DFT results

scandium niobate [P$\bar{4}$m2, no. 115], under 9 GPa pressure | LDA | calculated band gap E$_{g}$ 1.7 eV [lab value: ScNbO4 (monoclinic wolframite-type, P2/c) at ambient pressure: band gap 4.8 eV (powder, UV-vis diffuse reflectance)]
ZrTaW$_{2}$Si$_{8}$ [C222, no. 21] | PBE+SOC | DOS within ~0.4 eV of E$_{F}$ 0.338 states/eV per atom
NbRuN$_{2}$ [P$\bar{6}$, no. 174], under 3 GPa pressure | PBEsol | atomic volume 11 Å³ per atom
CdZn$_{4}$SSe$_{4}$ [Imm2, no. 44] | r2SCAN | lattice parameter along the a axis 4.029 angstrom | lattice constant b 20.12 angstrom | cell length c 5.723 angstrom | theoretical density 5.168 g/cm^3 | average nearest-neighbour interatomic distance 2.425 angstrom | min. Zn–1NN distance 2.332 angstrom